| compound | symmetry | case | theory | remark | top optical phonon [cm-1] | experiment |
|---|---|---|---|---|---|---|
| Al2In3P4Sb | P1 | keeping the In3Al2As4Sb lattice | DFT-PBEsol | without LO-TO splitting | 377 | - |
| Na2GeO2 | C2/c | - | DFT-PBE | doubtful; without LO-TO splitting | 562 | - |
| orthorhombic TiBaO3 | - | uniaxial strain ∥ [010]: +1.5% | DFT-PBEsol | without LO-TO splitting | 525 | unstrained TiBaO3 (Amm2): highest zone-centre phonon = 532 cm⁻¹ (Raman scattering) |
| CdPbSeTe | R3m | uniaxial strain ∥ [0001]: +1.6% | DFT-PBEsol | without LO-TO splitting | 130 | - |
| CrMo2TiB4 | Amm2 | - | PET-OMat-S (machine-learned potential) | without LO-TO splitting | 785 | - |
| ferroelectric LiTaO3 | R3c | +2.4% biaxial strain in the (0001) plane | DFT-PBEsol | without LO-TO splitting | 896 | - |
| ordered Hg0.5Zn0.5Te | P3m1 | - | PET-OMat-S+D3(BJ) (machine-learned potential) | without LO-TO splitting | 174 | - |
| Cu2NiCo | P4mm | - | DFT-PBEsol | without LO-TO splitting | 291 | - |
| NaTlCl2 | R-3m | keeping the KNaCl2 lattice | PET-OMAD-S (machine-learned potential) | without LO-TO splitting | 170 | - |
| BaTiS3 | R3m | - | DFT-PBEsol | without LO-TO splitting | 346 | BaTiS3 (hexagonal room-temperature phase, P63cm): highest zone-centre phonon = 385 cm⁻¹ (300 K, polarized Raman) |
| ordered TiSi0.5Ge0.5 | P-6m2 | - | DFT-r2SCAN | without LO-TO splitting | 397 | - |
| Al2CuCo2Rh | P-4m2 | - | PET-OMat-S (machine-learned potential) | without LO-TO splitting | 380 | - |
| Fe2Pb | P63/mmc | - | PET-OMat-S (machine-learned potential) | without LO-TO splitting | 205 | - |
| Au2Hf | I4/mmm | P = 4 GPa | DFT-PBEsol | without LO-TO splitting | 156 | - |
| VGaO4 | Cmmm | - | MACE-MPA-0 (machine-learned potential) | without LO-TO splitting | 736 | - |
| MoTe2 | - | free-standing 2D crystal, under an in-plane biaxial strain of -0.5% | Stillinger-Weber (force field) | without LO-TO splitting | 331 | - |